With r²SCAN+rVV10, we obtain for monoclinic WO3 (P21/c) a bulk modulus of 49 GPa. As measured, it has a bulk modulus of 27 GPa. Calculations on orthorhombic intermetallic Fe5Pt3 (Cmmm) with r2SCAN yield a bulk modulus of 201 GPa. Calculations on tetragonal copper gallium selenide (Cu5Ga9Se16) (P-4m2) with r2SCAN yield a bulk modulus of 57 GPa. Calculations on rhombohedral In4CdP4S (R3m) with r²SCAN+rVV10 yield a bulk modulus of 69 GPa. With r²SCAN+rVV10, we obtain for monoclinic C3H4O2N2 (C2/c) a bulk modulus of 21 GPa. With r2SCAN, we obtain for orthorhombic copper manganese titanium sulfide (CuMnTiS4) (Imma) a bulk modulus of 88 GPa. Calculations on double perovskite WCaSr2O6 (P21/c) with r²SCAN+rVV10 yield a bulk modulus of 132 GPa. Calculations on tetragonal yttrium gallium nitride (Y4Ga2N) (I4/mmm) with PBEsol yield a bulk modulus of 78 GPa. With r²SCAN+rVV10, we obtain for orthorhombic rubidium silver vanadium sulfide (Rb2AgVS4) (Fddd) a bulk modulus of 21 GPa. With r2SCAN, we obtain for orthorhombic intermetallic Mg6Ir (Cmcm) a bulk modulus of 57 GPa. Calculations on tetragonal samarium iridium zinc antimonide (Sm16IrZn7Sb32) (I-42m) with r²SCAN+rVV10 yield a bulk modulus of 69 GPa. Calculations on cubic calcium aluminum niobium oxide (Ca2AlNbO6) (Fm-3m) with r²SCAN+rVV10 yield a bulk modulus of 195 GPa. Calculations on NbFeAl (Cmcm) with r2SCAN yield a bulk modulus of 157 GPa. With r2SCAN, we obtain for Ru2O5 (C2/c) a bulk modulus of 170 GPa. Calculations on LiInSiSe4 (I-4) with r²SCAN+rVV10 yield a bulk modulus of 32 GPa. Calculations on orthorhombic intermetallic Co8Pt (Cmcm) with r²SCAN+rVV10 yield a bulk modulus of 235 GPa. Calculations on MgAlSiN3 (Cc) with r2SCAN yield a bulk modulus of 191 GPa. Calculations on monoclinic barium tin telluride (Ba2SnTe3) (C2/c) with r²SCAN+rVV10 yield a bulk modulus of 32 GPa. Calculations on triclinic ZnCu2SiSeS3 (P1) with r2SCAN yield a bulk modulus of 83 GPa. With r²SCAN+rVV10, we obtain for rhombohedral silver bismuth telluride (Ag8BiTe6) (R-3) a bulk modulus of 34 GPa. Calculations on orthorhombic calcium chromium oxide (CaCr2O4) (Pnma) with r2SCAN yield a bulk modulus of 195 GPa. When it is measured, the bulk modulus is 183 GPa (295 K, synchrotron X-ray diffraction to 16.2 GPa). Calculations on K2ZrGe2O7 (C2/c) with r2SCAN yield a bulk modulus of 67 GPa. With r2SCAN, we obtain for triclinic HgTeO3 (P-1) a bulk modulus of 32 GPa. With r²SCAN+rVV10, we obtain for marcasite-type RuSb2 (Pnnm) a bulk modulus of 131 GPa. Calculations on hexagonal titanium zinc antimonide (Ti6ZnSb) (P-6m2) with PBEsol yield a bulk modulus of 126 GPa. With r²SCAN+rVV10, we obtain for monoclinic K2Ge2O5 (C2/c) a bulk modulus of 28 GPa. With r2SCAN, we obtain for tetragonal zirconium tantalum osmium boride (Zr2TaOs5B2) (P4/mbm) a bulk modulus of 298 GPa. Calculations on hexagonal Bi3TeO9B (P63) with r2SCAN yield a bulk modulus of 70 GPa. With r2SCAN, we obtain for tetragonal ordered W0.5Mo0.5Si2 (P4/mmm) a bulk modulus of 227 GPa. With r²SCAN+rVV10, we obtain for tetragonal intermetallic Y5Al2Bi (I4/mcm) a bulk modulus of 58 GPa. Calculations on orthorhombic lanthanum zinc telluride (La4ZnTe3) (Cmmm) with r²SCAN+rVV10 yield a bulk modulus of 56 GPa. Calculations on CoTe7S7O29(SO3) (P1) with r2SCAN yield a bulk modulus of 28 GPa.